DFT results

According to PET-OMat-S (machine-learned potential), CuMnTe$_2$ in P$\bar{3}$m1, trigonal (+1.5% [11$\bar{2}$0]/[0001] shear strain) has an energy relative to the unstrained structure of 0.191 meV atom⁻¹ and a τ of 0.177 GPa.
According to DFT (LDA), CdSnCs$_2$Cl$_6$ in P4/mmm, tetragonal (P = 8 GPa) has a density of states within about 0.2 eV of the Fermi energy of 0.041 states/eV per atom.
According to DFT-PBEsol, CsCl-type ZnAg (uniaxial strain ∥ [110]: +2.25%, transverse dimensions constant) has a density of states within about 0.2 eV of the Fermi energy of 0.245 states/eV per atom and a Fermi velocity averaged over the Fermi surface of 14.10 10⁵ m/s.
According to DFT-r2SCAN, AgY$_2$O$_4$ in I4/mmm, tetragonal (remark: doubtful) has a density of states within about 0.2 eV of the Fermi energy of 0.071 states/eV per atom.
According to vdW-DF-cx, SbVS4 in P-6m2 (spins alternating (10-10) planes) (remark: doubtful) has a density of states within about 0.4 eV of the Fermi energy of 0.606 states/eV per atom.
At the DFT-r2SCAN level, L10 NiCo shows a density of states within about 0.2 eV of the Fermi energy of 0.716 states/eV per atom, a Fermi velocity averaged over the Fermi surface of 4.379 10⁵ m/s, a spin polarisation of the electronic states near the Fermi level of -62.14 % and a largest local magnetic moment (spin contribution) of 1.916 Bohr magnetons. When NiCo (alloy, Fm-3m) is measured, the ordered moment is 1.8 μB (for Co, neutron diffuse scattering).
At the DFT-r2SCAN level, Ni$_7$Si$_4$ in P$\bar{6}$m2, hexagonal (+1% (0001) biaxial strain, out-of-plane dimension fixed) shows a calculated band-gap energy of 0.0 eV.
At the DFT-PBE level, Ti5MnBi2 in I4/mcm shows a largest local magnetic moment (spin contribution) of 0.000 Bohr magnetons.
At the DFT-PBE level, Ti$_7$C$_2$N$_5$ in C2/m, monoclinic (C2/m configuration, 48% heteroatomic pairs) shows a mean atomic volume of 10 Å³/atom.
At the DFT (LDA) level, trigonal selenium shows a mean atomic volume of 24 Å³/atom. In experiments on Se (P3221), the volume is 27.26 Å³/atom (diffraction).
At the PET-OMAD-S (machine-learned potential) level, indium antimonide (InSb) in Pmmn, orthorhombic (uniaxial strain ∥ [100]: -2.25%) shows a mean atomic volume of 26 Å³/atom. In the lab, unstrained InSb (F-43m) shows a volume of 33.98 Å³/atom (diffraction).
According to rigid-ion Morse (force field), SnZrBa$_2$O$_6$ in Fm$\bar{3}$m, cubic (P = 5 GPa) has a mean atomic volume of 14 Å³/atom.